Computed values

With r²SCAN+D3(BJ), we obtain for a 2D form of Bi2Cu2O2SSe (P4mm, no. 99) (1-layer slab) (remark: doubtful) a WF of 5.93 eV.
With r²SCAN50, we obtain for IrKCs2O6 (Fm-3m, no. 225) a calculated largest Eg near the Fermi energy of 4.405 eV and a calculated HOMO-LUMO gap of 4.405 eV.
With hybrid DFT (HSE06), we obtain for AuPt (Pmmn, no. 59) a bulk modulus B0 of 201 GPa.
In the lab, undoped Th3N4 (R-3m) shows a band gap of 1.7 eV. With DSH, we obtain for nitrogen-site phosphorus (P_N) (3-fold site) in Th3N4 (thorium(IV) nitride) (R-3m, no. 166) (6.25% P doping) a calculated largest Eg near the Fermi energy of 2.435 eV and a calculated HOMO-LUMO gap of 2.435 eV.